Computed values

Boltzmann equation in r2SCAN+rVV10 gives Cs<sub>3</sub>VTe<sub>4</sub> (#36) a share of the lattice thermal conductivity that is tunnelling between modes at 300 K by the Boltzmann equation in r2SCAN of 50.07 %, a ratio of the best direction's lattice thermal conductivity to the worst's at 300 K by the Boltzmann equation in r2SCAN of 1.24, a lattice thermal conductivity in its worst direction at 300 K by the Boltzmann equation in r2SCAN of 0.19 W/(m K), a mean width of the phonons, as a share of their frequency, at 300 K by the Boltzmann equation in r2SCAN of 7.28 % and a mean lattice thermal conductivity in r2SCAN with dispersion forces at 300 K of 0.21 W/(m K). Boltzmann equation in r2SCAN gives Sr<sub>6</sub>ScAl(BO<sub>3</sub>)<sub>6</sub> (#148) a share of the lattice thermal conductivity that is tunnelling between modes at 300 K by the Boltzmann equation in r2SCAN of 14.01 %, a ratio of the best direction's lattice thermal conductivity to the worst's at 300 K by the Boltzmann equation in r2SCAN of 1.32, a lattice thermal conductivity in its worst direction at 300 K by the Boltzmann equation in r2SCAN of 2.63 W/(m K), a mean width of the phonons, as a share of their frequency, at 300 K by the Boltzmann equation in r2SCAN of 1.99 % and a mean lattice thermal conductivity in r2SCAN at 300 K of 2.91 W/(m K). Boltzmann equation in r2SCAN gives InAl11O17 (P63/mmc) a share of the lattice thermal conductivity that is tunnelling between modes at 300 K by the Boltzmann equation in r2SCAN of 13.04 % and a mean width of the phonons, as a share of their frequency, at 300 K by the Boltzmann equation in r2SCAN of 1.47 %. Boltzmann equation in r2SCAN+rVV10 predicts that BaPdP (#14) has a share of the lattice thermal conductivity that is tunnelling between modes at 300 K by the Boltzmann equation in r2SCAN of 5.11 %, a ratio of the best direction's lattice thermal conductivity to the worst's at 300 K by the Boltzmann equation in r2SCAN of 1.70, a lattice thermal conductivity in its worst direction at 300 K by the Boltzmann equation in r2SCAN of 1.91 W/(m K), a mean width of the phonons, as a share of their frequency, at 300 K by the Boltzmann equation in r2SCAN of 1.91 % and a mean lattice thermal conductivity in r2SCAN with dispersion forces at 300 K of 2.64 W/(m K). Boltzmann equation in r2SCAN+rVV10 gives GdOBr (#129) a share of the lattice thermal conductivity that is tunnelling between modes at 300 K by the Boltzmann equation in r2SCAN of 1.42 % and a mean width of the phonons, as a share of their frequency, at 300 K by the Boltzmann equation in r2SCAN of 1.35 %. In the lab, Lu2O3 (Ia-3) shows a thermal conductivity of 12.5 W/(m K) (295 K). Boltzmann equation in r2SCAN predicts that Lu2O3 (Ia-3) has a share of the lattice thermal conductivity that is tunnelling between modes at 300 K by the Boltzmann equation in r2SCAN of 8.00 %, a ratio of the best direction's lattice thermal conductivity to the worst's at 300 K by the Boltzmann equation in r2SCAN of 1.00, a lattice thermal conductivity in its worst direction at 300 K by the Boltzmann equation in r2SCAN of 13.77 W/(m K), a mean width of the phonons, as a share of their frequency, at 300 K by the Boltzmann equation in r2SCAN of 1.30 %, a mean lattice thermal conductivity at 300 K by the Boltzmann equation in r2SCAN of 13.77 W/(m K) and a mean lattice thermal conductivity in r2SCAN at 300 K in grains of 20 nm of 3.7 W/(m K). Boltzmann equation in r2SCAN+rVV10 gives Cs2Tl2PdSn2Te9 (P42/mcm) a share of the lattice thermal conductivity that is tunnelling between modes at 300 K by the Boltzmann equation in r2SCAN of 47.07 % and a mean width of the phonons, as a share of their frequency, at 300 K by the Boltzmann equation in r2SCAN of 6.05 %. Boltzmann equation in r2SCAN predicts that SrNb<sub>2</sub>O<sub>4</sub> (#57) has a share of the lattice thermal conductivity that is tunnelling between modes at 300 K by the Boltzmann equation in r2SCAN of 2.00 %, a ratio of the best direction's lattice thermal conductivity to the worst's at 300 K by the Boltzmann equation in r2SCAN of 3.30, a lattice thermal conductivity in its worst direction at 300 K by the Boltzmann equation in r2SCAN of 8.75 W/(m K), a mean width of the phonons, as a share of their frequency, at 300 K by the Boltzmann equation in r2SCAN of 0.50 % and a mean lattice thermal conductivity at 300 K by the Boltzmann equation in r2SCAN of 21.00 W/(m K). In experiments on AlN (phase not stated), the thermal conductivity is 180 W/(m K) (ceramic, sintered with 8% Y2O3, yttrium aluminate second phase). Boltzmann equation in r2SCAN predicts that 4H-AlN has a share of the lattice thermal conductivity that is tunnelling between modes at 300 K by the Boltzmann equation in r2SCAN of 0.00 %, a ratio of the best direction's lattice thermal conductivity to the worst's at 300 K by the Boltzmann equation in r2SCAN of 1.28, a lattice thermal conductivity in its worst direction at 300 K by the Boltzmann equation in r2SCAN of 203.41 W/(m K), a mean width of the phonons, as a share of their frequency, at 300 K by the Boltzmann equation in r2SCAN of 0.20 %, a mean lattice thermal conductivity at 300 K by the Boltzmann equation in r2SCAN of 240.91 W/(m K) and a mean lattice thermal conductivity in r2SCAN at 300 K in grains of 20 nm of 31.4 W/(m K). Boltzmann equation in r2SCAN gives Zn2Sc2O5 (R3m) a share of the lattice thermal conductivity that is tunnelling between modes at 300 K by the Boltzmann equation in r2SCAN of 3.43 %, a ratio of the lattice thermal conductivity in r2SCAN at 300 K in the best direction to that in the worst of 1.5, a lattice thermal conductivity in r2SCAN at 300 K in the worst direction of 8.13 W/(m K), a mean width of the phonons, as a share of their frequency, in r2SCAN at 300 K of 2.6 % and a mean lattice thermal conductivity at 300 K by the Boltzmann equation in r2SCAN of 10.57 W/(m K). Boltzmann equation in r2SCAN gives Ba2Ge (Pnma) a share of the lattice thermal conductivity that is tunnelling between modes at 300 K by the Boltzmann equation in r2SCAN of 15.17 %, a ratio of the best direction's lattice thermal conductivity to the worst's at 300 K by the Boltzmann equation in r2SCAN of 1.05, a lattice thermal conductivity in its worst direction at 300 K by the Boltzmann equation in r2SCAN of 0.80 W/(m K), a mean width of the phonons, as a share of their frequency, at 300 K by the Boltzmann equation in r2SCAN of 3.29 % and a mean lattice thermal conductivity in r2SCAN at 300 K of 0.82 W/(m K). Boltzmann equation in r2SCAN gives CsHgSbTe<sub>3</sub> (#31) a share of the lattice thermal conductivity that is tunnelling between modes at 300 K by the Boltzmann equation in r2SCAN of 39.00 %, a ratio of the best direction's lattice thermal conductivity to the worst's at 300 K by the Boltzmann equation in r2SCAN of 1.17, a lattice thermal conductivity in its worst direction at 300 K by the Boltzmann equation in r2SCAN of 0.23 W/(m K), a mean width of the phonons, as a share of their frequency, at 300 K by the Boltzmann equation in r2SCAN of 6.80 % and a mean lattice thermal conductivity in r2SCAN at 300 K of 0.25 W/(m K). Experimentally, Mg3Bi2 (P-3m1) has a thermal conductivity of 1.59 W/(m K) (in the basal plane, 295 K, less the electrons' part, PPMS thermal transport). Boltzmann equation in r2SCAN predicts that Mg<sub>3</sub>Bi<sub>2</sub> (#137) has a share of the lattice thermal conductivity that is tunnelling between modes at 300 K by the Boltzmann equation in r2SCAN of 4.54 %, a ratio of the best direction's lattice thermal conductivity to the worst's at 300 K by the Boltzmann equation in r2SCAN of 2.83, a lattice thermal conductivity in its worst direction at 300 K by the Boltzmann equation in r2SCAN of 1.10 W/(m K), a mean width of the phonons, as a share of their frequency, at 300 K by the Boltzmann equation in r2SCAN of 2.30 % and a mean lattice thermal conductivity at 300 K by the Boltzmann equation in r2SCAN of 2.44 W/(m K). Boltzmann equation in r2SCAN predicts that GdLuO<sub>3</sub> (#73) has a share of the lattice thermal conductivity that is tunnelling between modes at 300 K by the Boltzmann equation in r2SCAN of 5.41 % and a mean width of the phonons, as a share of their frequency, at 300 K by the Boltzmann equation in r2SCAN of 1.51 %. Boltzmann equation in r2SCAN+rVV10 gives Mg<sub>2</sub>In<sub>2</sub>S<sub>5</sub> (#164) a share of the lattice thermal conductivity that is tunnelling between modes at 300 K by the Boltzmann equation in r2SCAN of 3.00 %, a ratio of the best direction's lattice thermal conductivity to the worst's at 300 K by the Boltzmann equation in r2SCAN of 5.90, a lattice thermal conductivity in its worst direction at 300 K by the Boltzmann equation in r2SCAN of 1.34 W/(m K), a mean width of the phonons, as a share of their frequency, at 300 K by the Boltzmann equation in r2SCAN of 2.40 % and a mean lattice thermal conductivity in r2SCAN (with dispersion forces for layers and chains) at 300 K of 5.70 W/(m K). Boltzmann equation in r2SCAN predicts that AgGaSnSiP<sub>4</sub> (#7) has a share of the lattice thermal conductivity that is tunnelling between modes at 300 K by the Boltzmann equation in r2SCAN of 1.04 %, a ratio of the best direction's lattice thermal conductivity to the worst's at 300 K by the Boltzmann equation in r2SCAN of 1.34, a lattice thermal conductivity in its worst direction at 300 K by the Boltzmann equation in r2SCAN of 10.19 W/(m K), a mean width of the phonons, as a share of their frequency, at 300 K by the Boltzmann equation in r2SCAN of 0.88 %, a mean lattice thermal conductivity at 300 K by the Boltzmann equation in r2SCAN of 11.90 W/(m K) and a mean lattice thermal conductivity in r2SCAN at 300 K in grains of 50 nm of 2.2 W/(m K). Experimentally, SnS2 (P-3m1) has a thermal conductivity of 3.45 W/(m K) (nanostructure, 16 nm, in the basal plane, 295 K, microfabricated thermoelectric measurement platform). Boltzmann equation in r2SCAN+rVV10 gives 4H-SnS<sub>2</sub> (#186) a share of the lattice thermal conductivity that is tunnelling between modes at 300 K by the Boltzmann equation in r2SCAN of 0.87 %, a ratio of the best direction's lattice thermal conductivity to the worst's at 300 K by the Boltzmann equation in r2SCAN of 8.61, a lattice thermal conductivity in its worst direction at 300 K by the Boltzmann equation in r2SCAN of 1.85 W/(m K), a mean width of the phonons, as a share of their frequency, at 300 K by the Boltzmann equation in r2SCAN of 1.85 %, a mean lattice thermal conductivity at 300 K by the Boltzmann equation in r2SCAN of 11.22 W/(m K) and a mean lattice thermal conductivity in r2SCAN with dispersion forces at 300 K in grains of 20 nm of 3.5 W/(m K). Boltzmann equation in r2SCAN predicts that CaIn<sub>2</sub>O<sub>4</sub> (#227) has a share of the lattice thermal conductivity that is tunnelling between modes at 300 K by the Boltzmann equation in r2SCAN of 3.94 %, a ratio of the best direction's lattice thermal conductivity to the worst's at 300 K by the Boltzmann equation in r2SCAN of 1.00, a lattice thermal conductivity in its worst direction at 300 K by the Boltzmann equation in r2SCAN of 14.71 W/(m K), a mean width of the phonons, as a share of their frequency, in r2SCAN at 300 K of 1.6 % and a mean lattice thermal conductivity at 300 K by the Boltzmann equation in r2SCAN of 14.71 W/(m K). Measurements on GeO2 (P42/mnm) find a thermal conductivity of 52.9 W/(m K) (film, 1100 nm, along c, 300 K, time-domain thermoreflectance). Boltzmann equation in r2SCAN predicts that rutile GeO2 (P42/mnm) has a share of the lattice thermal conductivity that is tunnelling between modes at 300 K by the Boltzmann equation in r2SCAN of 0.56 %, a ratio of the best direction's lattice thermal conductivity to the worst's at 300 K by the Boltzmann equation in r2SCAN of 1.60, a lattice thermal conductivity in r2SCAN at 300 K in the worst direction of 39.0 W/(m K), a mean width of the phonons, as a share of their frequency, at 300 K by the Boltzmann equation in r2SCAN of 0.86 % and a mean lattice thermal conductivity at 300 K by the Boltzmann equation in r2SCAN of 46.76 W/(m K). Boltzmann equation in r2SCAN gives Mn<sub>3</sub>GeO<sub>8</sub> (#12) a share of the lattice thermal conductivity that is tunnelling between modes at 300 K by the Boltzmann equation in r2SCAN of 1.20 % and a mean width of the phonons, as a share of their frequency, at 300 K by the Boltzmann equation in r2SCAN of 0.76 %. Boltzmann equation in r2SCAN+rVV10 gives Si<sub>2</sub>TeS<sub>3</sub> (#4) a share of the lattice thermal conductivity that is tunnelling between modes at 300 K by the Boltzmann equation in r2SCAN of 3.08 %, a ratio of the best direction's lattice thermal conductivity to the worst's at 300 K by the Boltzmann equation in r2SCAN of 4.92, a lattice thermal conductivity in its worst direction at 300 K by the Boltzmann equation in r2SCAN of 0.70 W/(m K), a mean width of the phonons, as a share of their frequency, at 300 K by the Boltzmann equation in r2SCAN of 1.14 % and a mean lattice thermal conductivity in r2SCAN with dispersion forces at 300 K of 2.1 W/(m K). Boltzmann equation in r2SCAN predicts that Sr<sub>3</sub>Hg<sub>3</sub>Sb<sub>4</sub> (#10) has a share of the lattice thermal conductivity that is tunnelling between modes at 300 K by the Boltzmann equation in r2SCAN of 29.13 % and a mean width of the phonons, as a share of their frequency, at 300 K by the Boltzmann equation in r2SCAN of 5.29 %. Boltzmann equation in r2SCAN+rVV10 predicts that Cd<sub>4</sub>BeTe<sub>5</sub> (#82) has a share of the lattice thermal conductivity that is tunnelling between modes at 300 K by the Boltzmann equation in r2SCAN of 2.50 %, a ratio of the best direction's lattice thermal conductivity to the worst's at 300 K by the Boltzmann equation in r2SCAN of 1.18, a lattice thermal conductivity in its worst direction at 300 K by the Boltzmann equation in r2SCAN of 3.25 W/(m K), a mean width of the phonons, as a share of their frequency, at 300 K by the Boltzmann equation in r2SCAN of 1.44 % and a mean lattice thermal conductivity at 300 K by the Boltzmann equation in r2SCAN of 3.64 W/(m K). Boltzmann equation in r2SCAN gives InO (#139) a share of the lattice thermal conductivity that is tunnelling between modes at 300 K by the Boltzmann equation in r2SCAN of 1.23 %, a ratio of the best direction's lattice thermal conductivity to the worst's at 300 K by the Boltzmann equation in r2SCAN of 1.24, a lattice thermal conductivity in its worst direction at 300 K by the Boltzmann equation in r2SCAN of 20.37 W/(m K), a mean width of the phonons, as a share of their frequency, in r2SCAN at 300 K of 1.9 % and a mean lattice thermal conductivity at 300 K by the Boltzmann equation in r2SCAN of 23.56 W/(m K).